DFT results

| formula | symmetry | case | method | remark | result | measured |
|---|---|---|---|---|---|---|
| Lu2SSe2 | Immm | -1% [001] uniaxial strain | r2SCAN | - | lattice constant a 3.897 Å; lattice constant b 5.574 Å; lattice constant c 11.89 Å; density 6.941 g/cm³; mean distance to the nearest neighbour 2.732 Å; shortest distance from Lu to its first shell of neighbours 2.700 Å | - |
| S2Se2Sn7Te3 | R-3m | (0001) plane strained biaxially by -2.4% | PET-OMat-S (machine-learned potential) | - | volume 28.5 Å³ per atom | - |
| Bi5CN4 | I4/m | - | PET-OMAD-S (machine-learned potential) | - | lowest optical phonon at the zone centre (negative if imaginary) -129.4 cm⁻¹ | - |
| BaNdV2O5 | P4/mmm | - | PBEsol | doubtful | density of states within about 0.2 eV of the Fermi level 1.123 states/eV per atom; spin polarisation near the Fermi level 56.38 % | - |
| Mn3Ga | P63/mmc | at 6 GPa | PBEsol+SOC | not the ground state | net magnetic moment 0.73 μB per atom | Mn3Ga (D022, I4/mmm) at ambient pressure: saturation moment per atom = 0.26 μB |
| IrO4Rb4 | C2/m | - | TPSS | - | net magnetic moment 0.11 μB per atom | - |
| BNi2 | P63/mmc | - | r2SCAN-L | - | volume 9.3 Å³ per atom | BNi2 (I4/mcm): volume = 8.82 Å³/atom (diffraction) |
| NiZn | Pm-3m | keeping the NiNb lattice | r2SCAN | - | mean distance to the nearest neighbour 2.651 Å; mean distance from the Zn site to its 8 nearest neighbours 2.651 Å | - |
| AlNbO6Pb2 | Fm-3m | -1.2% [110] uniaxial strain | PBEsol | - | volume 11.9 Å³ per atom | - |
| TiGeO4 | I-4m2 | - | LDA | doubtful: it includes the strain energy of another functional's geometry | formation energy -2.64 eV per atom | - |
| MoSe6W2 | P-6m2 | external pressure of 1.5 GPa | DD-RSH-CAM | - | calculated smallest direct gap 1.795 eV | - |
| Ba3Ni | Cmmm | - | HSE06 | - | volume 50.7 Å³ per atom | - |
| MoNi2Ru3 | Amm2 | +1% [100] uniaxial strain | r2SCAN | - | density of states within about 0.2 eV of the Fermi level 1.011 states/eV per atom; energy relative to the unstrained cell 1.669 meV/atom; uniaxial stress, positive in tension 4.158 GPa | - |
| NiP2W | P63/mmc | - | mBEEF | - | formation energy -0.41 eV per atom | - |
| LiH4PCO3 | P21/c | +2.4% uniaxial strain along [010], other dimensions held | rVV10 | - | mean electron effective mass 0.60 electron masses | - |
| CdO6Sc2Sn | R3 | +1% [0001] uniaxial strain | r2SCAN | - | median energy of the optical transitions 8.275 eV; energy relative to the unstrained cell 0.597 meV/atom; uniaxial stress, positive in tension 1.760 GPa | - |